Computed values

Crystal  Space group  Method  Atomic volume [Å3/atom]  observed
FeCl$_3$·2H$_2$O  #12  r2SCAN+rVV10  13.2  -
Sr$_2$OTe  #152  HSE06  31.2  -
PtPd$_2$Cu$_3$Tl$_2$O$_8$  #25  r2SCAN+rVV10  11.8  -
PbSe  #221  r2SCAN+rVV10  26.1  PbSe (Fm-3m): volume 28.67 Å³/atom (298 K, diffraction)
CoTcBaAs$_2$  #119  PBEsol  20.1  -
TaFeMn$_3$CdO$_8$  #160  r2SCAN  12.2  -
CuYCaS$_3$  #63  HSE06  20.6  -
VO2(M1)  P21/c  PBE  9.9  volume 9.84 Å³/atom (diffraction)